{"compound": "TiMoIr4Ag2", "space_group": "P-4m2", "method": "r²SCAN+rVV10", "electronic DOS in a window of about ±0.2 eV centered on the Fermi energy [states/eV per atom]": 0.608}
{"compound": "B2InN4Sc", "space_group": "P4/mmm, tetragonal", "method": "WC", "electronic DOS in a window of about ±0.2 eV centered on the Fermi energy [states/eV per atom]": 0.215}
{"compound": "GaInNSb", "space_group": "P3m1, trigonal", "method": "DFT-r2SCAN", "electronic DOS in a window of about ±0.2 eV centered on the Fermi energy [states/eV per atom]": 0.276}
{"compound": "Ru3Ir4Co", "space_group": "Amm2", "method": "DFT-PBEsol", "electronic DOS in a window of about ±0.2 eV centered on the Fermi energy [states/eV per atom]": 1.045}
{"compound": "Ag3Au", "space_group": "Pmm2, orthorhombic", "method": "DFT-PBEsol", "remark": "doubtful", "electronic DOS in a window of about ±0.2 eV centered on the Fermi energy [states/eV per atom]": 0.312, "avg. Fermi velocity vF [10⁵ m/s]": 10.46}
{"compound": "MoN4Zr4", "space_group": "I4/m, tetragonal", "system": "+1.5% biaxial strain in the (001) plane, other dimensions held", "method": "MS-PBEl", "electronic DOS in a window of about ±0.2 eV centered on the Fermi energy [states/eV per atom]": 0.269, "E_strained − E_unstrained [meV atom⁻¹]": 9.636, "direction-averaged in-plane stress σip (positive for tension) [GPa]": 8.252}
{"compound": "C40 tantalum disilicide", "space_group": "P6422, hexagonal", "expt.": "shear modulus 151 GPa (295 K, resonant ultrasound spectroscopy), Young's modulus 357 GPa, C11 375.3 GPa (resonant ultrasound spectroscopy), C12 78.4 GPa (resonant ultrasound spectroscopy), C13 90.1 GPa (resonant ultrasound spectroscopy)", "method": "DFT-r2SCAN", "electronic DOS in a window of about ±0.2 eV centered on the Fermi energy [states/eV per atom]": 0.328, "arithmetic mean of the Voigt and Reuss shear moduli [GPa]": 156.1, "VRH Young's modulus [GPa]": 370.1, "elastic stiffness coefficient c11 [GPa]": 382.3, "elastic stiffness coefficient c12 [GPa]": 75.71, "elastic stiffness coefficient c13 [GPa]": 93.21}
{"compound": "RuZn7", "space_group": "Fm-3m", "method": "DFT (LDA)", "electronic DOS in a window of about ±0.2 eV centered on the Fermi energy [states/eV per atom]": 0.486}
{"compound": "BiIn2N", "space_group": "P4/nmm, tetragonal", "method": "DFT-PBEsol", "electronic DOS in a window of about ±0.2 eV centered on the Fermi energy [states/eV per atom]": 0.424}
{"compound": "BiCaCoLa2", "space_group": "Imma, orthorhombic", "system": "+0.5% biaxial strain in the (001) plane", "method": "DFT-r2SCAN", "electronic DOS in a window of about ±0.2 eV centered on the Fermi energy [states/eV per atom]": 0.617, "E_strained − E_unstrained [meV atom⁻¹]": 0.463, "direction-averaged in-plane stress σip (positive for tension) [GPa]": 0.498}
{"compound": "KNp2Se6", "space_group": "Immm, orthorhombic", "method": "DFT-PBEsol", "remark": "doubtful: the average over energy may be far from the value at the Fermi level itself, and can even change the other way", "electronic DOS in a window of about ±0.2 eV centered on the Fermi energy [states/eV per atom]": 1.622}
{"compound": "Cu2MgY", "space_group": "P63/mmc, hexagonal", "method": "LAK", "electronic DOS in a window of about ±0.2 eV centered on the Fermi energy [states/eV per atom]": 0.696}
{"compound": "Cd2N4NbW", "space_group": "P-6m2, hexagonal", "system": "at 10 GPa", "method": "DFT (LDA)", "electronic DOS in a window of about ±0.2 eV centered on the Fermi energy [states/eV per atom]": 0.333}
{"compound": "AlCu3Pt", "space_group": "Imm2, orthorhombic", "system": "+3.38% shear strain between [001] and [100]", "method": "TM", "electronic DOS in a window of about ±0.2 eV centered on the Fermi energy [states/eV per atom]": 0.313}
{"compound": "PdSb3Sc2", "space_group": "P-4m2, tetragonal", "system": "-1.5% biaxial strain in the (001) plane", "method": "HSEsol", "electronic DOS in a window of about ±0.2 eV centered on the Fermi energy [states/eV per atom]": 0.430}
{"compound": "PSc2Se", "space_group": "Pmmn, orthorhombic", "system": "+0.75% biaxial strain in the (001) plane", "method": "r²SCAN+SOC", "electronic DOS in a window of about ±0.2 eV centered on the Fermi energy [states/eV per atom]": 0.342}